Simulation summary

When rhombohedral KRbCl2 [R-3m, rhombohedral] is calculated with HSE06, the computed band gap E_g is 6.35 eV.
We ran HSE06 on A15 niobium-germanium and found that its computed band gap E_g is 0.00 eV. Measurements on Nb3Ge (Pm-3n) find a band gap of 0 eV (a metal, no gap).